Computed values

Compound; Symmetry; System; Functional; Result; measured
monoclinic Li6Zr2O7; C2/c; -; HSE; volume 10.3 Å³ per atom; volume = 10.46 Å³/atom (diffraction)
orthorhombic TiFe6Al6; Immm; -; r²SCAN; "largest atomic moment 2.16 μB; magnetisation 0.80 T; size of the spin polarisation at Fermi level 16 %; lead of parallel spins over the best other order 28.1 meV per magnetic atom"; -
Sb2AsS2; C2/m; -; rev-vdW-DF2; volume 24.4 Å³ per atom; volume = 24.04 Å³/atom (diffraction)
orthorhombic LaNiGe3(111) surface; Cmmm; without spin polarization; r²SCAN; work function 3.54 eV; -
Zr2CS MAX phase; -; -; r²SCAN; "surface energy of the lowest termination of the easiest face 1.70 J/m²; work function of the lowest termination of the easiest face 5.11 eV"; -
CoPS; P213; -; r2SCAN+rVV10; mass that the first step gives off as S 26.3 %; -
orthorhombic Sc3NiC4(001) surface; Immm; without spin polarization; r²SCAN; surface energy 1.93 J/m²; -
tetragonal CaMn4Al8; I4/mmm; double counting: fixed, bands: pbesol, kelvin: 600; PBEsol+DMFT at 600 K with a fixed double counting; "magnetic ions' share of the states at the poorer edge of the gap by DMFT, taken as 0 if there is no gap or a wide band sets it 0.00 %; mean lasting moment of the Mn atoms by DMFT 1.44 μB"; -
tetragonal RbCuMnSe2; I-4m2; -; HSE; calculated band gap 2.55 eV; -
trigonal Sb4As2Se3; P-3m1; -; optB86b-vdW; magnetic moment 0.00 μB per atom; -
rhombohedral CeMo6S8; R-3; -; PBEsol+DMFT at 600 K with no 4f levels on trivalent Ce, paramagnetic; "gap of the paramagnet by DMFT 0.0 eV; mass enhancement by DMFT 1.10; electronic heat capacity coefficient γ by DMFT, per formula unit 15.5 mJ/(mol K²); largest instantaneous local moment along one axis by DMFT 1.70 μB; paramagnet's largest lasting local moment along one axis by DMFT 0.10 μB"; -
orthorhombic TiNiP; Pnma; -; r²SCAN; "shear modulus 106 GPa; Young's modulus 271 GPa"; -